Task: estimate the DFT-PBEsol result for AlBNP [P3m1].
Answer: lattice constant a 3.155 Å, lattice constant c 5.305 Å, density 3.006 g/cm³ and mean distance to the nearest neighbour 1.766 Å

Task: estimate the DFT-PBE result for WPb2 [P6_222].
Answer: lattice constant a 5.572 Å, lattice constant c 7.628 Å, density 14.53 g/cm³, mean distance to the nearest neighbour 2.995 Å, shortest distance from W to its first shell of neighbours 2.995 Å and longest distance from W to its first shell of neighbours 3.244 Å

Q: What does DFT-PBEsol give for In5Sb4Bi [R3m] (biaxially strained by +1.6% in the (0001) plane)?
A: The lattice constant a is 4.718 Å, the lattice constant c is 56.16 Å, the density is 5.845 g/cm³, the mean distance to the nearest neighbour is 2.840 Å, the shortest distance from In to its first shell of neighbours is 2.829 Å and the longest distance from In to its first shell of neighbours is 2.903 Å.

Task: estimate the DFT-PBEsol result for ordered ZnSe0.5Te0.5 [P3m1] (biaxially strained by -0.5% in the (11-20) plane).
Answer: lattice constant a 4.116 Å, lattice constant c 6.749 Å, density 5.632 g/cm³, mean distance to the nearest neighbour 2.481 Å, shortest distance from Zn to its first shell of neighbours 2.432 Å and longest distance from Zn to its first shell of neighbours 2.616 Å

Task: estimate the DFT-PBE result for RbSrLaTeO6 [F-43m] (at 6 GPa).
Answer: lattice constant a 8.488 Å, density 5.817 g/cm³, mean distance to the nearest neighbour 2.187 Å, shortest distance from Sr to its first shell of neighbours 3.007 Å, longest distance from Sr to its first shell of neighbours 3.007 Å and change in volume -4.604 %

When MgF2 (P42/mnm) is measured, a = 4.621, c = 3.05 Å (sellaite, rutile type, 291 K, X-ray diffraction) and the density is 3.177 g/cm³ (tetragonal, single crystal, 298 K).
Q: What does DFT-r2SCAN give for rutile MgF2 [P4_2/mnm]?
A: The lattice constant a is 4.605 Å, the lattice constant c is 3.035 Å, the density is 3.215 g/cm³, the mean distance to the nearest neighbour is 1.972 Å, the shortest distance from Mg to its first shell of neighbours is 1.972 Å and the longest distance from Mg to its first shell of neighbours is 1.988 Å.

Q: What does DFT (LDA) give for ScInAl2As4 [P3m1] (biaxially strained by +0.75% in the (0001) plane)?
A: The lattice constant a is 4.133 Å, the lattice constant c is 27.11 Å, the density is 4.252 g/cm³, the mean distance to the nearest neighbour is 2.505 Å, the shortest distance from As to its first shell of neighbours is 2.436 Å and the longest distance from As to its first shell of neighbours is 2.631 Å.

Task: estimate the DFT-PBE result for Fe2Co3Ni3 [P-4m2].
Answer: lattice constant a 3.559 Å, lattice constant c 6.990 Å, density 8.712 g/cm³, mean distance to the nearest neighbour 2.486 Å, shortest distance from Ni to its first shell of neighbours 2.487 Å and longest distance from Ni to its first shell of neighbours 2.517 Å

Q: What does DFT-PBE give for Ge3Sn2Se2Te3 [I4mm] (at 2 GPa)?
A: The lattice constant a is 4.234 Å, the lattice constant c is 30.39 Å, the density is 6.072 g/cm³, the mean distance to the nearest neighbour is 2.808 Å and the mean distance from the Ge site to its 6 nearest neighbours is 3.007 Å.

Task: estimate the DFT-PBEsol result for WMo6 [Fmmm] (+2.25% biaxial strain in the (001) plane).
Answer: lattice constant a 3.203 Å, lattice constant b 4.533 Å, lattice constant c 30.44 Å, density 11.41 g/cm³, mean distance to the nearest neighbour 2.699 Å and shortest distance from Mo to its first shell of neighbours 2.695 Å

Experiment gives unstrained Na2BaMgP2O8 (P-3) a = 5.304, c = 6.992 Å (diffraction).
Q: What does DFT-PBE give for Na2BaMgP2O8 [P-3] (biaxially strained by -1.5% in the (0001) plane)?
A: The lattice constant a is 5.272 Å, the lattice constant c is 7.149 Å, the density is 3.836 g/cm³, the mean distance to the nearest neighbour is 1.793 Å, the shortest distance from O to its first shell of neighbours is 1.539 Å and the longest distance from O to its first shell of neighbours is 1.557 Å.

In the lab, unstrained Si3N4 (P63/m) shows a = 7.601, c = 2.906 Å (200 K, diffraction). In the lab, unstrained Si3N4 (β, P63/m) shows a density of 3.2 g/cm³ (whisker).
Q: What does DFT-PBEsol give for beta-Si3N4 (biaxially strained by +0.5% in the (0001) plane)?
A: The lattice constant a is 7.665 Å, the lattice constant c is 2.905 Å, the density is 3.152 g/cm³, the mean distance to the nearest neighbour is 1.741 Å, the shortest distance from Si to its first shell of neighbours is 1.740 Å and the longest distance from Si to its first shell of neighbours is 1.747 Å.

Task: estimate the PBE+U result for Rb2CrO3 [Cmce].
Answer: lattice constant a 5.928 Å, lattice constant b 12.08 Å and lattice constant c 13.46 Å

Q: What does DFT (LDA) give for In2Ga3As3Sb2 [R3m]?
A: The lattice constant a is 4.202 Å, the lattice constant c is 52.13 Å, the density is 5.669 g/cm³ and the mean distance to the nearest neighbour is 2.546 Å.

Q: What does DFT-PBE give for InGa2AlO6 [R3]?
A: The lattice constant a is 5.134 Å, the lattice constant c is 13.62 Å, the density is 6.043 g/cm³ and the mean distance to the nearest neighbour is 1.950 Å.

Task: estimate the DFT-PBE result for ZnIn2 [I4/mcm].
Answer: lattice constant a 7.031 Å, lattice constant c 5.576 Å, density 7.109 g/cm³, mean distance to the nearest neighbour 2.928 Å, shortest distance from In to its first shell of neighbours 2.998 Å and longest distance from In to its first shell of neighbours 3.754 Å